SiSbSe3 (R-3) was studied in rVV10 (remark: doubtful: the gap is so narrow that the bands may be inverted), where its hole conductivity effective mass (directional harmonic mean) equals 0.213 m0. Within MACE-MPA-0 (machine-learned potential), intermetallic Y6Pd2LiAg3 (I4mm) is found to have a S-wave velocity of the polycrystalline material of 2.070 km/s and a θ_D^el of 240.1 K. Within EAM (force field), L12 Ni3Fe (Pm-3m) (+1.2% (001) biaxial strain) (remark: without LO-TO splitting) is found to have a highest optical phonon frequency at Γ of 310 cm^-1. Within GGA-PBEsol, barium cadmium lead sulfide (BaCd2Pb3S6) (C2/m) is found to have a hole conductivity effective mass (directional harmonic mean) of 0.478 m0, an arithmetic mean of the Voigt and Reuss shear moduli of 21.83 GPa, a Hill-averaged Young's modulus of 58.28 GPa, a Poisson's ratio (Voigt–Reuss–Hill average) of 0.335 and a longitudinal sound velocity v_l (polycrystalline) of 3.645 km/s. Ba2MnZn2As2O2 (I4/mmm) was studied in AM05, where its DOS within ~0.2 eV of E_F equals 0.299 states/eV per atom, its spin polarization ratio near the Fermi energy equals -71.07 % and its maximum local spin moment equals 4.185 μB. Zr2PtS2Se4 (P3m1) was studied in r²SCAN+rVV10, where its electron band mass equals 0.57 m0. Within SevenNet-0 (machine-learned potential), SrTiF6 (Fm-3m) is found to have an arithmetic mean of the Voigt and Reuss shear moduli of 16.81 GPa, a Hill-averaged Young's modulus of 45.32 GPa, an elastic stiffness coefficient c11 of 123.0 GPa, an elastic stiffness coefficient c12 of 12.90 GPa, an elastic stiffness coefficient c44 of 5.36 GPa and a Poisson's ratio (Voigt–Reuss–Hill average) of 0.348. Within r²SCAN, Hg3Sn2Se4Te (R3m) is found to have a D_calc of 8.221 g/cm^3, a lattice parameter a of 4.204 angstrom, a lattice parameter c of 50.78 angstrom and an average distance from the Hg site to its 6 nearest neighbors of 2.963 angstrom. Within GGA-PBEsol, Ti3MoSi2Ge2 (Pmm2) is found to have a lowest zone-center optical phonon frequency (negative if imaginary) of 93.03 cm^-1, an electron-phonon coupling parameter of 0.403 and an electron mean free path at 300 K of 5.202 nm. gadolinium copper manganese germanide (GdCuMnGe2) (I-4m2) was studied in r²SCAN (remark: without LO-TO splitting), where its highest optical phonon frequency at Γ equals 259 cm^-1. Within PET-MAD-S 1.6 (machine-learned potential), calcium lutetium lithium sulfide (CaLuLiS3) (C2/m) is found to have a heat of formation of -2.20 eV/atom. La3Y3Hg3Mg2Al (Imm2) was studied in r²SCAN+SOC, where its computed band-gap energy equals 0.00 eV. Within WC, intermetallic MgZrRhAl (F-43m) is found to have an electron band mass of 0.79 m0. Within PET-OMat-S (machine-learned potential), Sc2SeS (R3m) (remark: without LO-TO splitting) is found to have a highest optical phonon frequency at Γ of 337 cm^-1. Re4S4Te3Se (R3m) was studied in GGA-PBEsol, where its bulk modulus K equals 85 GPa. Within HSE, tetragonal YC2 (I4/mmm) is found to have an atomic volume of 13.8 Å³/atom. In experiments on it, the volume is 13.95 Å³/atom (diffraction). Within vdW-DF-cx, B2 CoAl (Pm-3m) is found to have a DOS within ~0.2 eV of E_F of 0.495 states/eV per atom and a mean Fermi speed of 3.075 10⁵ m/s. Pt3SSe2Te3 (P3m1) (uniaxially strained by +3% along [1-100], zero transverse strain) was studied in r²SCAN+D3(BJ), where its computed band-gap energy equals 0.00 eV. Within r²SCAN, intermetallic Pt2NiZn (Cmmm) is found to have a room-temperature resistivity of 9.4 uOhm cm. intermetallic In2AlBi3 (Cm) was studied in PET-OMAD-S (machine-learned potential), where its lowest zone-center optical phonon frequency (negative if imaginary) equals 17.83 cm^-1. Within r²SCAN, zirconium indium carbide (Zr2InC) (R3m) is found to have a lowest zone-center optical phonon frequency (negative if imaginary) of 81.22 cm^-1. chalcopyrite-type zinc silicon phosphide (+1.5% (001) biaxial strain, out-of-plane dimension fixed) was studied in MACE-MPA-0+D3(BJ) (machine-learned potential), where its E_strain equals 5.772 meV atom⁻¹ and its avg. in-plane stress (+ = tension) equals 3.137 GPa. Within r²SCAN, CrMoSi4C6 (P3m1) is found to have an atomic volume of 10.9 Å³/atom. Within HLE17, RbCaSbI6 (P312) is found to have a computed band-gap energy of 2.94 eV.